Calculated properties

crystal & symmetry & case & functional & remark & result & experiment \\
\hline
cuprite (cuprous oxide) & - & (111) face, 5.0 Å slab & HSE & - & E$_{vac}$ − E$_{VBM}$ 6.1 eV & ionisation energy 5.62 eV (cuprite, simple cubic, (111) face, 300 K, photoemission with 6 eV laser light) \\
ordered GaSe$_{0.5}$S$_{0.5}$ & P$\bar{6}$m2, no. 187 & chlorine atom occupying a sulfur lattice site, 1-in-8 replacement & LDA & doubtful: the moment doesn't fit the electron count, so bands are partly filled on this k-mesh & net spin magnetic moment per cell 0.695 μB; highest spin magnetic moment among all atomic sites 0.038 μB & - \\
Hf$_{3}$Nb$_{2}$Ga$_{3}$ & P6$_{3}$/mcm, no. 193 & neutral hafnium antisite on the niobium site, 32 atoms per supercell, pure elements as reference & PET-OMat-S (machine-learned potential) & - & energy of formation 0.0 eV & - \\
Ag9Au5 & P3m1 & Hg substituting for Au (site 4 of 5), 20% Hg & GGA-PBEsol & doubtful & N(E) within ~0.4 eV of E$_{F}$ 0.286 states/eV per atom & - \\
lithium scandate(001) & P4$_{1}$2$_{1}$2, no. 92 & 6.6 Å slab & GGA-PBEsol & - & E$_{vac}$ − E$_{VBM}$ 5.0 eV & - \\
ordered GaSe$_{0.25}$S$_{0.75}$ & Cm, no. 8 & two-dimensional crystal, number of layers: 2 & PBE+D3 & - & calculated minimum direct band gap 1.929 eV & - \\
Ge$_{11}$Si & P1, no. 1 & neutral vacancy on the germanium sublattice (site 11 of 11), in the silicon-rich limit, using a cell of 24 atoms & r²SCAN & doubtful: it includes the strain energy of another functional's geometry & energy of formation 2.8 eV & - \\
Ga2NP & P3m1 & (11-20) surface, 3.5 Å film & r2SCAN+D4 & - & E$_{vac}$ − E$_{VBM}$ 5.7 eV & - \\
SrPbZrTiO6 & Pm & - & GGA-PBE & doubtful & conduction-band effective mass 0.98 m_0 & - \\
IrO2 & P42/mnm & (001) surface, 4.7 Å film & GGA-PBEsol & - & N(E) within ~0.2 eV of E$_{F}$ 1.019 states/eV per atom & - \\
chalcopyrite copper gallium telluride(110) & I$\bar{4}$2d, no. 122 & 4.3 Å slab & r²SCAN & - & CBM depth below vacuum 3.8 eV & - \\
nevskite (bismuth monoselenide) & - & neutral selenium antisite on the bismuth site (site 3 of 3), 36-site supercell & PBE+D3(BJ) & doubtful & net spin magnetic moment per cell 0.486 μB; highest spin magnetic moment among all atomic sites 0.034 μB & - \\
K$_{6}$Au$_{2}$Si$_{5}$Ge$_{3}$ & Pm, no. 6 & - & optB88-vdW & doubtful: it includes the strain energy of another functional's geometry & energy of mixing ΔE$_{mix}$ (reference states: K$_{3}$AuGe$_{4}$ and K$_{3}$AuSi$_{4}$, both in space group Pmmn) 7.215 meV/atom & - \\
fcc Ca & Fm-3m & (110) surface, 7.8 Å film & GGA-PBE & - & surface energy per unit area 0.5 J/m² & - \\
ZrWAl$_{6}$ & C2/m, no. 12 & tin atom occupying an aluminum lattice site (next to 8 Al, 2 W and 2 Zr), 5.56% Sn-doped, +1% (001) epitaxial strain ({101} in tetragonal indexing) & GGA-PBEsol & - & N(E) within ~0.4 eV of E$_{F}$ 0.301 states/eV per atom & - \\
W$_{4}$CrMoN$_{6}$ & P1, no. 1 & - & HSE & - & highest spin magnetic moment among all atomic sites 2.786 μB & - \\